{"compound": "In2S3", "space_group": "R-3m", "system": "+1.5% biaxial strain in the (0001) plane", "method": "PBE+D3(BJ)", "remark": "without LO-TO splitting", "ω_max(Γ) [cm^-1]": 279, "experimental value": "unstrained In2S3 (beta, I41/amd): highest zone-centre phonon 368 cm⁻¹ (300 K, Raman)"}
{"compound": "rhombohedral GeTe", "system": "under biaxial strain of +2% in the (0001) plane", "method": "HSE03", "calculated E_g (direct) [eV]": 0.618}
{"compound": "Ni2SrGe2", "space_group": "I4/mmm, #139", "method": "DFT (LDA)", "DOS within ~0.2 eV of E_F [states/eV per atom]": 0.641}
{"compound": "Ni8PdMg3", "space_group": "P-4m2, #115", "method": "EAM (force field)", "VRH shear modulus G [GPa]": 47.26, "Young's modulus (Voigt–Reuss–Hill average) [GPa]": 126.8, "C11 [GPa]": 199.0, "C12 [GPa]": 91.93, "C13 [GPa]": 107.6, "C33 [GPa]": 186.8}
{"compound": "RuBi2FeO6", "space_group": "C2/m", "method": "vdW-DF-cx", "DOS within ~0.2 eV of E_F [states/eV per atom]": 0.662, "DOS spin polarization near E_F [%]": -30.45, "largest local spin magnetic moment μ_spin [Bohr magnetons]": 3.033}
{"compound": "Pd3Ni5", "space_group": "P2/m", "system": "+1.5% shear strain between [100] and [010]", "method": "DFT-PBEsol", "magnetization M [μ_B/atom]": 0.56}
{"compound": "YAgCs2Cl6", "space_group": "Fm-3m, #225", "method": "SevenNet-l3i5 (machine-learned potential)", "VRH shear modulus G [GPa]": 6.85, "Young's modulus (Voigt–Reuss–Hill average) [GPa]": 18.65, "C11 [GPa]": 31.43, "C12 [GPa]": 18.02, "C44 [GPa]": 6.94, "Hill-averaged Poisson ratio": 0.362}
{"compound": "SnCdGe2O7", "space_group": "C2, #5", "system": "+2% axial strain along [100] at fixed cross-section", "method": "HSE06@PBE", "calculated E_gap [eV]": 3.50}
{"compound": "Pt3Fe", "space_group": "P4/mmm, #123", "method": "DFT-PBE", "remark": "doubtful: it includes the strain energy of another functional's geometry", "formation energy from the elements [eV atom⁻¹]": -0.22, "experimental value": "Pt3Fe (Pm-3m): formation enthalpy -82.6 kJ/mol (give or take 0.024)"}
{"compound": "AlGaN2", "space_group": "R-3m, #166", "system": "under biaxial strain of -1% in the (0001) plane", "method": "revPBE+D3", "calculated E_g (direct) [eV]": 3.014}
{"compound": "InP", "system": "under biaxial strain of -0.5% in the (001) plane", "method": "DFT-PBEsol", "calculated E_g (direct) [eV]": 0.338, "experimental value": "unstrained InP (sphalerite, F-43m): band gap 1.3 eV"}
{"compound": "Ge5SnN8", "space_group": "I-4, #82", "method": "HSE06@PBE", "calculated E_g (direct) [eV]": 3.003}
{"compound": "Si3As4", "space_group": "P6_3/m, #176", "method": "PET-OMat-S (machine-learned potential)", "volume [Å3/atom]": 25.5}
{"compound": "ZnPbSSe", "space_group": "P3m1, #156", "system": "+0.75% uniaxial strain parallel to [1-100]", "method": "PBE+D3(BJ)", "strain energy [meV per atom]": 0.249, "uniaxial normal stress (compression negative) [GPa]": 0.480}
{"compound": "NaCl-type ZnTe", "method": "DFT-PBE", "DOS within ~0.2 eV of E_F [states/eV per atom]": 0.512, "average band velocity magnitude at E_F [10⁵ m/s]": 6.206, "VRH shear modulus G [GPa]": 20.04, "Young's modulus (Voigt–Reuss–Hill average) [GPa]": 53.52, "E − E_ZB [meV per atom]": 295.2, "Hill-averaged Poisson ratio": 0.335, "experimental value": "ZnTe (F-43m): shear modulus 23.5 GPa, Young's modulus 61.1 GPa, Poisson's ratio 0.3 (isotropic average of measured elastic constants)"}
{"compound": "Zn3MgO4", "space_group": "Cm, #8", "method": "HSE06@PBE", "calculated E_gap [eV]": 3.12, "experimental value": "Zn3MgO4 (alloy, P63mc): band gap 3.83 eV (film, optical absorption)"}
{"compound": "ScTlTe2", "space_group": "P4/mmm, #123", "method": "DFT-r2SCAN", "average band velocity magnitude at E_F [10⁵ m/s]": 3.665}
{"compound": "HgZnTe2", "space_group": "P4/mmm, #123", "method": "MACE-MPA-0 (machine-learned potential)", "formation energy from the elements [eV atom⁻¹]": -0.09}
{"compound": "SnSi4C3Ge2", "space_group": "R3m, #160", "system": "P = 8 GPa", "method": "GFN1-xTB (tight binding)", "volume [Å3/atom]": 14.9}
{"compound": "GeSi9", "space_group": "R3m", "system": "+0.8% uniaxial strain along [0001]", "method": "DFT-PBEsol", "strain energy [meV per atom]": 0.727, "uniaxial normal stress (compression negative) [GPa]": 1.418}
{"compound": "TiHfSr2O6", "space_group": "I4/m, #87", "system": "under biaxial strain of -1% in the (001) plane", "method": "DFT-PBEsol", "volume [Å3/atom]": 12.4}
{"compound": "beta-Si3N4", "system": "-2% uniaxial strain parallel to [1-100]", "method": "PBE0@PBE", "calculated E_gap [eV]": 6.31, "experimental value": "unstrained Si3N4 (amorphous): band gap 5.0 eV (298 K)"}
{"compound": "rutile-type CoF2", "system": "under biaxial strain of +0.8% in the (001) plane", "method": "DFT-PBEsol", "remark": "without LO-TO splitting", "ω_max(Γ) [cm^-1]": 454}
{"compound": "CuTe2Cl", "system": "sheet, +3.6% biaxial strain in its plane", "method": "DFT-PBEsol", "EA [eV]": 4.20}